DFT results

When La2PdIrAl4 [Amm2] is calculated with r²SCAN+SOC, the calculated VBM–CBM gap is 0.00 eV. We ran GLLB-SC on BaMg2As2 [C2/m] and found that its calculated VBM–CBM gap is 2.27 eV. We ran LAK on CuNbAl2 [P4/mmm] and found that its calculated VBM–CBM gap is 0.00 eV. When RuSi2 [I4/mcm] is calculated with PBEsol, the calculated VBM–CBM gap is 0.00 eV. We ran r²SCAN+D4 on delafossite AgAlO2 [R-3m] (+1.6% biaxial strain in the (10-10) plane) and found that its calculated VBM–CBM gap is 1.70 eV. Experiment gives unstrained AgAlO2 (R-3m) an optical gap of 3.6 eV (powder, diffuse reflectance). We ran r²SCANh on TiSi3O8 [P2/m] and found that its calculated VBM–CBM gap is 2.48 eV. We ran HSEsol on Ta4Ni3 [P6/mmm] and found that its calculated VBM–CBM gap is 0.00 eV. When Ge2SSe3 [P-1] (on the lattice of Hf2SSe3) is calculated with r²SCAN+SOC (remark: doubtful: the gap is so narrow that the bands may be crossed or inverted), the calculated VBM–CBM gap is 0.10 eV. When CaGeSeO6 [P312] is calculated with r²SCAN+rVV10, the calculated VBM–CBM gap is 3.60 eV. When K4H2ClBr [P2/m] (+3% biaxial strain in the (001) plane) is calculated with HSE06, the calculated VBM–CBM gap is 4.55 eV. When HfTi5C6 [P-3m1] is calculated with HSEsol, the calculated VBM–CBM gap is 0.00 eV. When CsRbLi4BiSb [Pmm2] (at 8 GPa) is calculated with MN15, the calculated VBM–CBM gap is 2.48 eV. We ran optB88-vdW on SrCu2O3 [Pmmn] (-1.5% uniaxial strain along [001], other dimensions held) and found that its calculated VBM–CBM gap is 0.00 eV. We ran AM05 on YZr2N3 [I4/mmm] (+0.5% biaxial strain in the (001) plane) and found that its calculated VBM–CBM gap is 0.00 eV. When Rb2YGaBr6 [R-3] is calculated with DD-r²SCANH, the calculated VBM–CBM gap is 5.42 eV. We ran HSE06 on Cd2HgMgS4 [Pmm2] and found that its calculated VBM–CBM gap is 1.97 eV. We ran TPSSh on Au3NbSeTe3 [R3m] and found that its calculated VBM–CBM gap is 1.52 eV. When BaRh2Sn [R-3m] (+0.75% uniaxial strain along [0001]) is calculated with HSE06, the calculated VBM–CBM gap is 0.00 eV. We ran LDA on InGa3PSb3 [Pmm2] and found that its calculated VBM–CBM gap is 0.00 eV. When CuAg2SnTe4 [I-42m] is calculated with r²SCAN, the calculated VBM–CBM gap is 0.00 eV. When full-Heusler TiCo2Ge (on the lattice of TiCo2Si) is calculated with HSE06, the calculated VBM–CBM gap is 0.00 eV. We ran BEEF-vdW on VIr3 [Pm-3m] and found that its calculated VBM–CBM gap is 0.00 eV. We ran r²SCAN+D3(BJ)-ATM on LaYSc2Au4Ga4 [C2/m] and found that its calculated VBM–CBM gap is 0.00 eV. When Ag2CdSiS3Se [Cm] is calculated with HLE16, the calculated VBM–CBM gap is 2.06 eV. We ran PBEsol on Pb5ZnSe6 [C2/m] and found that its calculated VBM–CBM gap is 0.57 eV. When Ag2AlGaSe2Te2 [C2] is calculated with PBEsol, the calculated VBM–CBM gap is 0.60 eV. When Ta4Nb3 [P6/mmm] (-3.6% biaxial strain in the (0001) plane, other dimensions held) is calculated with PBEsol, the calculated VBM–CBM gap is 0.00 eV. We ran HSE06 on HfRhPtPd [Pmmm] and found that its calculated VBM–CBM gap is 0.00 eV. We ran LDA on Ga2Sc2AlN5 [R3m] (at 6 GPa) and found that its calculated VBM–CBM gap is 0.62 eV. When Co2HfV [P4/mmm] is calculated with PBEsol, the calculated VBM–CBM gap is 0.00 eV. We ran optB86b-vdW on SrCaSn2Te2S2 [P2/m] and found that its calculated VBM–CBM gap is 0.94 eV. We ran r²SCAN on B2 CoAl (+3% shear strain between [001] and [110]) and found that its calculated VBM–CBM gap is 0.00 eV. In the lab, unstrained CoAl (Pm-3m) shows a band gap of 0 eV (metallic, no gap).